DFT results

We ran rev-vdW-DF2 on rock-salt InSe (space group Fm-3m) (+3% uniaxial strain along [001]) and found that its wavenumber of the lowest-lying optical phonon at the Brillouin zone centre (negative if imaginary) is 52.13 cm⁻¹.

We ran r2SCAN+D3(BJ) on delafossite CuYO₂ (space group R-3m) and found that its low-frequency dielectric constant is 10.2.

When AlB2-type MgB2 (space group P6/mmm) is calculated with OFR2, the mean atomic volume is 9.5 A^3/atom. When it is measured, the volume is 9.68 Å³/atom (diffraction).

We ran Stillinger-Weber (force field) on Zn₃HgCd₃S₇ (space group R3m) and found that its wavenumber of the lowest-lying optical phonon at the Brillouin zone centre (negative if imaginary) is 32.81 cm⁻¹.